Pd5Cl14 in C2, #5; r2SCAN+rVV10; magnetic moment 0.00 μB/atom
Mn2GeO4 in I-4; r2SCAN+U; magnetic moment 0.00 μB/atom
HgAuI3 in I4122; GGA-PBE; magnetic moment 0.00 μB/atom
Ga2CoMg in P2_1/c, #14; r2SCAN+rVV10; magnetic moment 0.00 μB/atom
PdNiCo2 in P4_2/mmc, #131; r²SCAN; magnetic moment 1.26 μB/atom
CsNb2O4F3 in Fmm2; r2SCAN+rVV10; magnetic moment 0.00 μB/atom
Rh2Mn in Pnma, #62; r²SCAN; magnetic moment 0.00 μB/atom
norsethite barium magnesium carbonate in R-3c, #167; GGA-PBE; magnetic moment 0.00 μB/atom
Ag2BaO4 in Cmmm, #65; r2SCAN+rVV10; magnetic moment 0.00 μB/atom
Zn(OH)2·H2O in Pna2_1, #33; r2SCAN+rVV10; magnetic moment 0.00 μB/atom
LiAcSe2 in P3m1; r2SCAN+rVV10; magnetic moment 0.00 μB/atom
OsLi6O6 in R-3, #148; r²SCAN; magnetic moment 0.00 μB/atom
Pb2HgCl6 in P-6; r2SCAN+rVV10; magnetic moment 0.00 μB/atom
Li2BeBr4 in I-42m; GGA-PBE; magnetic moment 0.00 μB/atom
FeFrF4 in P-62m, #189; r2SCAN+U; magnetic moment 0.00 μB/atom
KV4O5 in P1; r2SCAN+U; magnetic moment 0.00 μB/atom
AgBa2WO6 in C2/m; r²SCAN; magnetic moment 0.00 μB/atom
CuAl2-type chromium diantimonide in I4/mcm, #140; GGA-PBE; magnetic moment 0.69 μB/atom [observed: saturation moment per atom = 0.4 μB (saturation moment)]
Pb2RbClF4 in Amm2, #38; HSEsol; magnetic moment 0.00 μB/atom
AlRbS2 in I-4, #82; r2SCAN+rVV10; magnetic moment 0.00 μB/atom
Ba3Ag2C6S4 in R-3m; r2SCAN+rVV10; magnetic moment 0.00 μB/atom
V2ZrH6 in I4_1md, #109; r²SCAN; magnetic moment 0.00 μB/atom
Cs2Co2O5 in C2/m; r2SCAN+U; magnetic moment 0.67 μB/atom
Np2Se3S2 in P4_2/mcm, #132; r²SCAN (remark: the magnetic order is undecided); magnetic moment 0.90 μB/atom
Ti2O3F in Amm2, #38; r2SCANh; magnetic moment 0.00 μB/atom
MnFe3B in Pbcm; r²SCAN; magnetic moment 2.13 μB/atom
TiNaSe2 in R-3m, #166; r2SCAN+rVV10 (remark: the magnetic order is undecided); magnetic moment 0.00 μB/atom
Mn3SbO6 in R3, #146; r2SCAN+U; magnetic moment 0.40 μB/atom
GaCo2Y in Pmma, #51; r²SCAN; magnetic moment 0.00 μB/atom
TiTc2Ga in P4/mmm; r²SCAN (remark: the magnetic order is undecided); magnetic moment 0.00 μB/atom
Li2CaH4 in Cmmm; r²SCAN; magnetic moment 0.00 μB/atom
Mn4Sr4O11 in Amm2, #38; r²SCAN; magnetic moment 0.00 μB/atom